{"compound": "SrBiAsO6", "space_group": "P312", "system": "biaxial ε_∥ = -2.4%, (0001) plane", "method": "DFT-PBEsol", "calculated minimum direct energy gap [eV]": 2.175}
{"compound": "Mg-Sc-Au compound MgScAu2", "space_group": "P6_3/mmc", "method": "DFT-r2SCAN", "average volume per atom [Å^3/atom]": 19}
{"compound": "ordered Na0.4K0.6Br", "space_group": "C2/m", "system": "fixed Na2Tl3Br5 cell", "method": "DFT-HSE06", "calculated minimum direct energy gap [eV]": 5.315}
{"compound": "Co-Zn compound CoZn3", "space_group": "I4/mmm", "system": "fixed CoPt3 cell", "method": "DFT-HSE06", "remark": "without LO-TO splitting", "ω_max(Γ) [1/cm]": 185}
{"compound": "η-AuSn4", "space_group": "Ccce", "system": "uniaxial strain ∥ [001]: +1.6%", "method": "DFT-PBEsol", "remark": "without LO-TO splitting", "ω_max(Γ) [1/cm]": 139}
{"compound": "KSbF6", "space_group": "R-3", "method": "DFT-PBEsol", "remark": "doubtful: two programs disagree under PBEsol", "ε(0)": 8}
{"compound": "Zr-Ag-Ga compound Zr4AgGa", "space_group": "I422", "system": "-2.4% strain along the [100] axis, no transverse cell relaxation", "method": "DFT-r2SCAN", "remark": "without LO-TO splitting", "ω_max(Γ) [1/cm]": 263}
{"compound": "strontium tin oxide Sr3SnO4", "space_group": "Amm2", "method": "DFT-HSE06", "E_form [eV/atom]": -2.4}
{"compound": "Ca2GaSi3", "space_group": "Pmm2", "method": "PET-OMAD-S (machine-learned potential)", "E_form [eV/atom]": -0.4}
{"compound": "yttrium dialuminide", "space_group": "P6/mmm", "system": "biaxial ε_∥ = +2%, (0001) plane", "method": "DFT-PBEsol", "average volume per atom [Å^3/atom]": 21}
{"compound": "K2PdClBr3", "space_group": "Amm2", "method": "DFT-r2SCAN", "lowest optical phonon frequency at Γ (imaginary shown as negative) [1/cm]": 47.16, "average high-frequency dielectric constant": 2.910, "zero-frequency electronic refractive index (directional average)": 1.706}
{"compound": "Fe2CrCSn", "space_group": "P4/mmm", "system": "uniaxial strain ∥ [001]: +1.5%", "method": "DFT-HSE06", "remark": "doubtful", "strain energy E_s [meV per atom]": 1.244, "σ_uniaxial (tensile > 0) [GPa]": 1.446}
{"compound": "Sr2CoZnO2Se2", "space_group": "P3m1", "system": "uniaxial strain ∥ [11-20]: -1.5%", "method": "DFT-PBEsol", "remark": "not the ground state; doubtful: the k-mesh, or the interpolation on it, may be too coarse", "magnetic moment per atom [μB per atom]": 0.4}
{"compound": "gold thallium iodide AuTlI4", "space_group": "C2/m", "method": "rVV10", "highest zone-center phonon frequency of the computed cell [1/cm]": 170.7}
{"compound": "beta-tungsten silicide", "method": "DFT-PBEsol", "remark": "without LO-TO splitting", "ω_max(Γ) [1/cm]": 420, "experiment": "WSi2 (I4/mmm): highest zone-centre phonon 450 cm⁻¹ (film, Raman scattering)"}
{"compound": "Ta-Cu-In compound TaCu2In", "space_group": "Fm-3m", "system": "fixed TaOs2In cell", "method": "MACE-MPA-0 (machine-learned potential)", "lowest optical phonon frequency at Γ (imaginary shown as negative) [1/cm]": 87.34}